DFT results

| Compound | Symmetry | System | Method | Calculated band gap [eV] | experiment |
|---|---|---|---|---|---|
| SrSnO3 | Cmcm | -1.6% uniaxial strain along [100] | GGA-PBEsol | 2.49 | unstrained SrSnO3 (orthorhombic, Pnma): optical gap 3.88 eV (powder, UV-Vis reflectance) |
| ZnSiN2 | R3m, #160 | pressure: 20 GPa | PBE0 | 2.82 | - |
| KHI2 | I4/mcm | - | LDA (VWN) | 3.51 | - |
| Ni2CuIn | I-4m2, #119 | - | GGA-PBEsol | 0.00 | - |
| LaIr5Al2 | I4/mmm, #139 | cell parameters taken from LaPt5Al2 | optB88-vdW | 0.00 | - |
| Y2ZrN3 | C2/m | - | HSE | 0.00 | - |
| ordered Sr0.25Ba0.75S | P4/mmm, #123 | - | r2SCANh | 3.17 | - |
| FeGa | Pm-3m, #221 | - | LDA | 0.00 | - |
| CdCN2 | R-3m, #166 | shear strain of +1.2% between the [11-20] and [1-100] directions | r²SCAN | 2.76 | - |
| Ag2SrGeCl6 | R3, #146 | - | HSE | 4.43 | - |
| LiCdP | R-3m | - | GW (G0W0@PBEsol) | 1.43 | LiCdP (half-Heusler, F-43m): band gap 1.3 eV |
| Al5AsSb4 | R3m | at 1.5 GPa | HSE | 1.13 | - |
| KLiHgF6 | P312 | - | HSEsol | 0.00 | - |
| CuAgBi2O4 | C2/m, #12 | - | PBEsol0 | 2.91 | - |
| AgNCO | Cmcm | - | HSE06+D3 | 3.59 | optical gap 4.0 eV (optical) |
| NaAg2InCl6 | R3 | -3% biaxial strain in the (0001) plane | HISS | 3.97 | - |